We ran r²SCAN+SOC on a lutetium atom occupying an yttrium lattice site (Lu_Y) (6-fold site) in Y₈CP₃Se₃ (R3̄m) (1 in every 16 substituted) and found that its density of states within about 0.4 eV of the Fermi level is 0.454 states/eV per atom.

We ran PET-OMat-S (machine-learned potential) on Ti₂NbMo₃ (Amm2) and found that its shear modulus (Hill average) is 45.78 GPa, its Young's modulus (Hill average) is 126.7 GPa, its Poisson's ratio (Hill average) is 0.383, its longitudinal speed of sound in a polycrystal is 5.476 km/s, its transverse speed of sound in a polycrystal is 2.382 km/s and its elastic Debye temperature is 315.6 K.

When the (010) surface of In₃AlN₂As₂ (Cm) (5.5 Å thick) is calculated with PBEsol, the electron affinity is 4.43 eV.

We ran r2SCAN on a neutral indium vacancy defect (Vac_In) (site 2 of 2) in InGaAlSb₃ (Pm) (vs. pure elements, 48 atoms/cell) (remark: doubtful) and found that its defect formation energy is 2.17 eV.

When Mo substituting for V (site 3 of 3) in HfV3Al2C2 (P3m1) (1 in 12) is calculated with r²SCAN+SOC, the density of states within about 0.4 eV of the Fermi level is 0.486 states/eV per atom.

We ran HSE06 on the (010) surface of GaAlSSe₂ (Cc) (23.0 Å thick) and found that its mean distance to the nearest neighbour is 2.282 Å, its distance between the film's outermost nuclei is 21.73 Å and its shortest distance between two atoms is 2.187 Å.

We ran LDA on ZnN6 (C2) and found that its computed widest gap near the Fermi level is 3.797 eV and its computed gap between filled and empty levels is 3.797 eV.

When the (100) surface of YAgSnTe₃ (P2₁/m) (8.5 Å thick) is calculated with vdW-DF2, the electron affinity is 4.00 eV.

We ran PBEsol on Pt substituting for Pd (12-fold site) in SrPd3Si (C2/m) (1 in 18) and found that its substitution energy is -0.24 eV.

We ran LDA on a neutral As vacancy (next to 3 Al and 3 In) in In3AlAs4 (R-3m) (32-atom cell, from the pure elements) (remark: doubtful: it includes the strain energy of another functional's geometry) and found that its defect formation energy is 0.66 eV.

When LaCuGa₃ (Fmm2) is calculated with HSE06, the volume is 19.3 Å³/atom. In the lab, LaCuGa3 (I4mm) shows a volume of 19.17 Å³/atom (293 K, diffraction).

We ran HSE06 on In substituting for Hf (4-fold site) in Hf3Ge2 (P4/mbm) (1 in 18) and found that its density of states within about 0.4 eV of the Fermi level is 0.372 states/eV per atom.

When the (101̄1) surface of ilmenite-type MgGeO₃ (16.4 Å thick) is calculated with HSE06, the computed band gap is 4.34 eV. In experiments on bulk MgGeO3 (Pbca), the optical gap is 5.68 eV (polycrystal, 295 K, diffuse reflectance).

We ran HSE06 on the (11-20) surface of LaZrNi2Ge2 (P-3m1) (8.3 Å film) and found that its density of states within about 0.2 eV of the Fermi level is 0.301 states/eV per atom.

We ran PBEsol on the (101) surface of ZrNb4Mn5 (P4/mmm) (9.0 Å film) and found that its mean distance to the nearest neighbour is 2.563 Å, its distance between the film's outermost nuclei is 8.675 Å and its shortest distance between two atoms is 2.376 Å.

We ran r2SCAN on the (110) surface of Ti₂TaMn (P4/mmm) (12.6 Å thick) and found that its surface energy is 2.40 J/m2.

When the (010) surface of V₃B₄ (Immm) (4.5 Å thick) is calculated with PBEsol, the computed band gap is 0.00 eV.

When the (110) surface of V4MoPt5 (P4/mmm) (7.6 Å film) is calculated with HSE12, the work function is 4.84 eV.

We ran PBEsol on a neutral Mg-on-In antisite in MgCu2In (P63/mmc) (32-atom cell) and found that its density of states within about 0.4 eV of the Fermi level is 0.306 states/eV per atom.

We ran r2SCAN on the (110) surface of VCo₃Ga₂ (P4/mmm) (11.4 Å thick) and found that its work function is 4.82 eV.

We ran OFR2 on a neutral As-on-Ga antisite (site 2 of 2) in Ga2NAs (Pmc21) (32-atom cell) and found that its density of states within about 0.4 eV of the Fermi level is 0.038 states/eV per atom.

We ran LDA on Ru2RhAl3 (P4/mmm) and found that its density of states within about 0.2 eV of the Fermi level is 0.645 states/eV per atom.

When ZrCl₂ (Fmm2) is calculated with LDA, the volume is 20.3 Å³/atom. Experimentally, ZrCl2 (R3m) has a volume of 21.33 Å³/atom (diffraction).

When a germanium atom occupying a silicon lattice site (Ge_Si) (3-fold site) in Sc₃Cu₄Si₄ (C2/m) (1 in every 12 substituted) is calculated with LDA, the density of states within about 0.4 eV of the Fermi level is 0.266 states/eV per atom.

We ran r2SCAN on a neutral selenium vacancy defect (Vac_Se) (site 1 of 3) in MgZn₅S₃Se₃ (Cm) (vs. pure elements, 36 atoms/cell) and found that its defect formation energy is 3.91 eV.

When a neutral Cl-on-Ge antisite in MnGeCl4 (C2/m) (36-atom cell, from the pure elements) is calculated with rVV10 (remark: doubtful: the cell isn't fully relaxed), the defect formation energy is 2.97 eV.

We ran optPBE-vdW on Pb₆TeSe₃Br₄ (P1) (remark: doubtful: it includes the strain energy of another functional's geometry) and found that its energy of mixing from Pb3Te2Br2 and Pb3Se2Br2 in the C2/m structure is 4.267 meV/atom.

We ran MACE-MPA-0+D3(BJ) (machine-learned potential) on I substituting for Te (next to 2 Hf and 1 Zr) in Hf3ZrS5Te3 (Pm) (1 in 6) and found that its substitution energy is -0.71 eV.

When a carbon atom occupying a nitrogen lattice site (C_N) (next to 3 Nb and 3 Ta) in HfTaNb₄N₆ (P6̄m2) (1 in every 24 substituted) is calculated with r2SCAN, the lattice constant a is 2.995 Å, the lattice constant c is 16.69 Å, the mean distance from the doped site to its 6 nearest neighbours is 2.205 Å and the change in volume per atom is 0.160 %.

We ran MACE-MPA-0 (machine-learned potential) on a niobium atom occupying an aluminum lattice site (Nb_Al) in B2 PdAl (Pm3̄m) (1 in every 16 substituted) and found that its substitution energy is 2.02 eV.

When the (100) surface of Pb₃CdS₄ (Imm2) (10.1 Å thick) is calculated with PBEsol, the electron affinity is 4.32 eV.

When an indium atom occupying a cobalt lattice site (In_Co) in defect chalcopyrite CoGa₂S₄ (dopant: In, 12.5%) is calculated with r²SCAN+rVV10, the computed widest gap near the Fermi level is 1.194 eV and the computed gap between filled and empty levels is 0.000 eV.